* Fe-Co-Pd compound Fe5Co4Pd (P4/m): MACE-MPA-0 (machine-learned potential) volume 12.1 Å³ per atom
* ordered Zr0.25Ti0.75GeSi (C2): r2SCAN volume 15.6 Å³ per atom
* FePI (Pmn21), -2% uniaxial strain parallel to [010]: PBEsol volume 17.5 Å³ per atom
* thallium cobalt manganese oxide (Tl3CoMnO8) (P21/m): PBE+U volume 16.8 Å³ per atom
* B2 TaMo, biaxially strained by +0.5% in the (111) plane: revPBE volume 17.1 Å³ per atom
* Heusler MnNi2Ge (Fm-3m): PBE volume 12.2 Å³ per atom
* trigonal Se (P3221), biaxially strained by +1.6% in the (0001) plane: optB88-vdW volume 26.9 Å³ per atom; vs experiment: unstrained Se (P3221): volume 27.10 Å³/atom (diffraction)
* EuPbSeTe (R3m), -0.75% biaxial strain in the (0001) plane: PBEsol volume 30.5 Å³ per atom
* V5P4Br4 (Cm), biaxially strained by +1% in the (001) plane: MACE-MPA-0 (machine-learned potential) volume 20.2 Å³ per atom
* manganese chromium fluoride (MnCrF5) (C2/c): PBE+U volume 13.7 Å³ per atom; vs experiment: volume 12.86 Å³/atom (diffraction)
* Pd3PtGe2V2 (Pm): SevenNet-l3i5 (machine-learned potential) volume 15.0 Å³ per atom
* Ti-Mo-Pt compound Ti2MoPt (Fm-3m): PBEsol volume 15.0 Å³ per atom
* Ba2MgCl4I2 (I4/mmm), at 1.5 GPa: PBEsol volume 34.1 Å³ per atom
* C15 ScNi2: PBE volume 13.8 Å³ per atom; vs experiment: volume 13.84 Å³/atom (diffraction)
* rock salt InN (Fm-3m): PBE volume 13.2 Å³ per atom; vs experiment: InN (P63mc): volume 15.39 Å³/atom (diffraction)
* ordered Cd0.8Hg0.2S (I-4): Stillinger-Weber (force field) volume 24.9 Å³ per atom